Compound & Symmetry & Case & Theory & Remark & Result & experiment \\
\hline
γ-germanium nitride & - & - & MACE-MPA-0+D3(BJ) (machine-learned potential) & - & enthalpy of formation -0.1 eV atom⁻¹ & Ge3N4 (phase not stated): formation enthalpy = -15.1 kcal/mol (298 K) \\
Ti$_2$GaAl intermetallic & #25 & uniaxial [100] strain of +3%, laterally clamped & WC & - & DOS within ~0.4 eV of E$_F$ 0.788 states/eV per atom & - \\
2H-tungsten diselenide & #194 & (0001)-plane biaxial strain: -0.8% & PBE+D3(BJ) & without LO-TO splitting & ω$_{max}$(Γ) 308 cm-1 & unstrained WSe2 (P63/mmc): highest zone-centre phonon = 310 cm⁻¹ (resonant Raman scattering) \\
Fe6GaIn & P4/mmm & at 10 GPa & PBEsol & - & unit cell dimension a 3.668 Å; cell parameter along the c axis 7.106 Å; volumetric mass density 9.026 g cm⁻³; average nearest-neighbor distance 2.519 Å; mean In-site bond distance (CN = 12) 2.607 Å & - \\
strontium titanium hafnium oxide Sr$_2$TiHfO$_6$ & #87 & - & PBEsol & doubtful & m$_e$* 0.77 m_0 & - \\
As1 Ga4 P2 Sb1 & #82 & - & PET-MAD-S 1.6+D3(BJ) (machine-learned potential) & - & elastic modulus C$_{44}$ 55.48 GPa; isotropic Poisson ratio (VRH) 0.242; empirical Vickers hardness estimate 6.416 GPa; longitudinal wave velocity of the polycrystalline aggregate 5.011 km s⁻¹; transverse acoustic velocity v$_T$ in polycrystalline form 2.922 km s⁻¹; Θ$_D$ (elastic) 342.2 K & - \\
In3GaN4 & P-43m & - & LAK & - & volume per atom 15 Å³ per atom & - \\
C8 Si5 Zr3 & #81 & - & HSE06@PBE & - & theoretical direct gap E$_g$,dir 1.152 eV & - \\
RuRhAl2 & P4/mmm & +2% uniaxial strain along [110], other dimensions held & MACE-MPA-0 (machine-learned potential) & - & wavenumber of the lowest-lying optical phonon at the Brillouin zone centre (negative if imaginary) 123.8 cm-1 & - \\
MnRhPdSn intermetallic & #216 & pressure: 15 GPa & PBEsol & - & magnetization M 1.0 μB/atom & - \\
potassium bismuth titanium oxide KBiTi$_2$O$_6$ & #123 & pressure: 2.5 GPa & PBEsol & - & unit cell dimension a 3.877 Å; cell parameter along the c axis 7.727 Å; volumetric mass density 6.289 g cm⁻³; average nearest-neighbor distance 2.082 Å; shortest K–neighbor distance in the first coordination shell 2.741 Å; distance from K to its farthest first-shell neighbor 2.855 Å & K0.5Bi0.5TiO3 (alloy, tetragonal, P4mm) at ambient pressure: density = 5.77 g/cm³ (ceramic, 298 K, X-ray density, powder XRD Rietveld) \\
cubic rhenium trioxide & #221 & [001] axis strained uniaxially by +1% & PBEsol & doubtful & DOS within ~0.2 eV of E$_F$ 0.224 states/eV per atom & - \\